Calculated properties

As measured, unstrained ScPd2Sn (Fm-3m) has a volume of 17.19 Å³/atom (diffraction). With CHGNet 0.3.0 (machine-learned potential), we obtain for Heusler ScPd<sub>2</sub>Sn [Fm-3m] (+1% uniaxial strain along [001]) an average volume per atom of 18.0 Å³ per atom.
As measured, ZrO2 (Fm-3m) has a volume of 10.99 Å³/atom (diffraction). Calculations on c-zirconia with r²SCAN yield an average volume per atom of 11.0 Å³ per atom.
Calculations on monoclinic Cu<sub>2</sub>SiS<sub>3</sub> (+1.5% biaxial strain in the (001) plane) with r²SCAN yield an average volume per atom of 17.8 Å³ per atom.
Calculations on monoclinic Zr<sub>4</sub>Fe<sub>2</sub>Pd<sub>2</sub>Bi<sub>3</sub>Sb [C2] with GGA-PBEsol yield an average volume per atom of 20.4 Å³ per atom.
With HISS, we obtain for Al5N2SbP2 [Cm] an average volume per atom of 16.6 Å³ per atom.
With r²SCAN+D3(BJ)-ATM, we obtain for tetragonal LaY<sub>3</sub>O<sub>4</sub>Br<sub>2</sub>I<sub>2</sub> [I4mm] an average volume per atom of 22.7 Å³ per atom.
Experiment gives Au2S (Pn-3m) a volume of 21.09 Å³/atom (diffraction). With r²SCAN-L, we obtain for monoclinic gold(I) sulfide [P2<sub>1</sub>/m] an average volume per atom of 22.3 Å³ per atom.
Calculations on trigonal HfSnSe<sub>2</sub>Te<sub>2</sub> [P-3m1] with rVV10 yield an average volume per atom of 29.2 Å³ per atom.
With MEAM (force field), we obtain for orthorhombic Si<sub>7</sub>C [Pmm2] (-0.8% uniaxial strain along [100]) an average volume per atom of 17.5 Å³ per atom.
With SevenNet-0 (machine-learned potential), we obtain for Ba2SiF8 [C2/m] an average volume per atom of 17.4 Å³ per atom.
With r²SCAN, we obtain for monoclinic NaLiCa<sub>2</sub>AsP [Pm] an average volume per atom of 25.1 Å³ per atom.
Calculations on orthorhombic Rb<sub>4</sub>I<sub>3</sub>BrF<sub>4</sub> [Amm2] (+1.5% uniaxial strain along [001]) with r²SCAN+D3(BJ)-ATM yield an average volume per atom of 29.2 Å³ per atom.
Calculations on tetragonal In<sub>2</sub>Ga<sub>2</sub>AlSb<sub>5</sub> [I-4m2] with GGA-PBEsol yield an average volume per atom of 31.0 Å³ per atom.
Calculations on cubic SrMgLa<sub>2</sub> [Fm-3m] with MS-PBEl yield an average volume per atom of 37.3 Å³ per atom.
With GGA-PBEsol, we obtain for tetragonal ZrTiTa<sub>2</sub>Si<sub>2</sub> [I4mm] (remark: doubtful: it relaxed to a cell whose proportions differ from the given one's by over 8%) an average volume per atom of 17.0 Å³ per atom.
With GGA-PBEsol, we obtain for orthorhombic TiAgB [Cmcm] (-1.2% biaxial strain in the (100) plane) an average volume per atom of 12.1 Å³ per atom.
Calculations on trigonal ordered Sc<sub>0.5</sub>In<sub>0.5</sub>N [P3m1] with GGA-PBEsol yield an average volume per atom of 14.7 Å³ per atom.
With r²SCAN, we obtain for orthorhombic Sc<sub>2</sub>AlN<sub>3</sub> [Immm] an average volume per atom of 10.5 Å³ per atom.
Calculations on tetragonal SrPtGa<sub>3</sub> [I4mm] (at 5 GPa) with GGA-PBEsol yield an average volume per atom of 18.9 Å³ per atom.
Calculations on tetragonal Nb<sub>2</sub>MoCu [P4/mmm] with GGA-PBEsol yield an average volume per atom of 15.5 Å³ per atom.
Calculations on In3Al2P3As2 [Imm2] (-2% biaxial strain in the (001) plane) with GFN1-xTB (tight binding) yield an average volume per atom of 24.3 Å³ per atom.
With SevenNet-0 (machine-learned potential), we obtain for monoclinic Ca<sub>2</sub>Pb<sub>3</sub>O<sub>8</sub> [C2/m] an average volume per atom of 15.9 Å³ per atom.
With TM, we obtain for La2InCd [P4/mmm] an average volume per atom of 29.6 Å³ per atom.
With TM, we obtain for CoNi7 [Fm-3m] an average volume per atom of 10.4 Å³ per atom.